First-principles data

* trigonal Br6LuRbZn [P312]: PET-OMAD-S (machine-learned potential) average volume per atom 34.4 Å3/atom
* trigonal ClI2K3 [P-3m1]: MACE-MPA-0 (machine-learned potential) lowest ω_opt(Γ) (< 0 if imaginary) 39.79 1/cm
* tetragonal Al2SeSn [I-42d], same cell size and shape as Al2SnTe: DSH theoretical band gap Eg 0.88 eV
* tetragonal HfS4Sn [I-4]: PET-MAD-S 1.6+D3(BJ) (machine-learned potential) elastic constant C44 15.68 GPa, Poisson's ratio (Voigt–Reuss–Hill average) 0.271, aggregate compressional wave velocity VP 2.527 km/s, polycrystalline shear wave velocity 1.417 km/s, θD from elastic constants 155.5 K
* cubic AlCr3 [Fm-3m], same cell size and shape as Co3Al: r2SCAN+rVV10 (remark: doubtful) magnetic moment per atom 0.74 Bohr magnetons per atom
* Li4NCl [R-3m], -1% biaxial strain in the (0001) plane: rev-vdW-DF2 strain energy per atom 0.868 meV per atom, average in-plane stress (tensile positive) -1.098 GPa
* tetragonal Au3LiY4 [P4/mmm], under biaxial strain of -2.4% in the (001) plane: PET-OMat-S (machine-learned potential) average volume per atom 23.5 Å3/atom
* trigonal K2S2Sr [P-3m1]: LDA average volume per atom 27.9 Å3/atom
* tetragonal CdGeK2S4 [I-4], same cell size and shape as K2CdGeSe4: r²SCAN lowest ω_opt(Γ) (< 0 if imaginary) 42.48 1/cm, mean clamped-ion dielectric constant 4.092, directionally averaged long-wavelength refractive index 2.023, birefringence Δn (ne − no) -0.098
* monoclinic MgTiO3 (magnesium titanate) [C2/m]: rigid-ion Morse (force field) (remark: doubtful: it relaxed to a cell whose proportions differ from the given one's by over 8%) Hill shear modulus 54.79 GPa, VRH Young's modulus 138.7 GPa, Poisson's ratio (Voigt–Reuss–Hill average) 0.266, aggregate compressional wave velocity VP 7.048 km/s, polycrystalline shear wave velocity 3.982 km/s, θD from elastic constants 583.3 K [measured: MgTiO3 (R-3): Debye temperature = 687 K (from elastic constants, from the density and sound velocities measured by Liebermann); MgTiO3 (ilmenite structure, R-3): longitudinal speed of sound = 8.38 km/s (polycrystal), transverse speed of sound = 4.49 km/s (polycrystal)]
* monoclinic GeSSc4Se2 [P2/m]: HSE06 mean density of states in a window of roughly ±0.2 eV centred on EF 0.303 states/eV per atom
* tetragonal As2CaMgRb2 [P-4m2]: N12 average volume per atom 31.0 Å3/atom
* tetragonal Cl4Cs2RbTl [I4/mmm]: PET-OMAD-S (machine-learned potential) lowest ω_opt(Γ) (< 0 if imaginary) -56.06 1/cm
* triclinic BeCdGeOS3 [P1], under biaxial strain of +1% in the (010) plane: r²SCAN theoretical band gap Eg 2.25 eV
* KGeSb [R3m]: SG4 bulk modulus 29 GPa
* orthorhombic AlAuInSc [Pmmm]: PET-MAD-S 1.6 (machine-learned potential) bulk modulus 84 GPa
* tetragonal InNi2Pt3 [P4/mmm]: PET-OMat-S (machine-learned potential) lowest ω_opt(Γ) (< 0 if imaginary) 62.02 1/cm
* tetragonal Pt5W [P4/mmm]: PBEsol average volume per atom 15.1 Å3/atom
* trigonal LaMnNbO6 [P312]: r2SCAN+rVV10 formation energy per atom -2.98 eV/atom
* hexagonal PbSc2 [P63/mmc], same cell size and shape as Sc2Sn: HSE06 (remark: without LO-TO splitting) highest phonon wavenumber at q = 0 (without LO–TO splitting) 242 1/cm
* tetragonal AsBaGeZn2 [I4mm]: HSE06 formation energy per atom -0.51 eV/atom
* 4H-zinc sulphide, -1.2% [11-20] uniaxial strain: r²SCAN lowest ω_opt(Γ) (< 0 if imaginary) 56.41 1/cm, direction-averaged lattice contribution to the thermal conductivity at room temperature 31.21 W/(m K), κL perpendicular to c at room temperature 31.82 W/(m K), κph ∥ c at room temperature 29.98 W/(m K), average κL at room temperature (isotopically pure) 34.20 W/(m K) [measured: unstrained ZnS (F-43m): thermal conductivity = 27 W/(m K) (m-ZnS grade); unstrained ZnS (phase not stated): thermal conductivity = 27 W/(m K) (grade ZnS(m)); unstrained ZnS (wurtzite, P63mc): thermal conductivity = 27 W/(m K) (in the basal plane)]
* monoclinic CaI3Tl [P21/m]: r2SCAN+rVV10 formation energy per atom -1.62 eV/atom
* trigonal InO3Si [P-31m]: PBEsol θD from elastic constants 477.4 K
* monoclinic Ag2Ga2SSeTe2 [C2], under biaxial strain of -0.5% in the (001) plane: HSE06 lattice parameter a 12.75 Å, unit-cell parameter b 6.267 Å, unit-cell parameter c 6.054 Å, mass per unit volume 5.577 g/cm³, average distance from each atom to its closest neighbor 2.476 Å, shortest Se nearest-neighbour distance 2.442 Å
* rhombohedral CIn2Sc2 [R-3m]: PBEsol mean density of states in a window of roughly ±0.2 eV centred on EF 0.579 states/eV per atom, intraband plasma frequency ωp (isotropic average) 4.415 eV, in-plane Drude plasma frequency 5.234 eV, ħω_p,c 1.920 eV, bulk resistivity × MFP, directional mean 14.99 10⁻¹⁶ Ω m², ρ0λ within the basal plane 11.34 10⁻¹⁶ Ω m²
* trigonal Al6AsP3Sb2 [P3m1]: r²SCAN lowest ω_opt(Γ) (< 0 if imaginary) 40.81 1/cm, direction-averaged lattice contribution to the thermal conductivity at room temperature 26.06 W/(m K), κL perpendicular to c at room temperature 33.53 W/(m K), average κL at room temperature (isotopically pure) 26.27 W/(m K)
* orthorhombic CNV2 [Amm2]: PBEsol+DMFT theoretical band gap Eg 0.00 eV
* zinc-blende BeS [F-43m], +3% biaxial strain in the (001) plane: HSE06 theoretical band gap Eg 3.80 eV [measured: unstrained BeS (F-43m): band gap = 5.5 eV]
* rhombohedral AlNb2V3 [R-3m], under biaxial strain of +2.4% in the (11-20) plane: r²SCAN lattice parameter a 4.965 Å, unit-cell parameter c 13.45 Å, mass per unit volume 6.507 g/cm³, average distance from each atom to its closest neighbor 2.606 Å, shortest Nb nearest-neighbour distance 2.863 Å, distance from niobium to the furthest atom in its first coordination sphere 3.351 Å
* rhombohedral B2BaGeO6 [R-3], -1.5% [0001] uniaxial strain: r²SCAN (remark: without LO-TO splitting) highest phonon wavenumber at q = 0 (without LO–TO splitting) 1240 1/cm
* tetragonal MgO6SiY2 [I4/m]: r²SCAN (remark: doubtful) directionally averaged hole effective mass (harmonic mean) 2.344 mₑ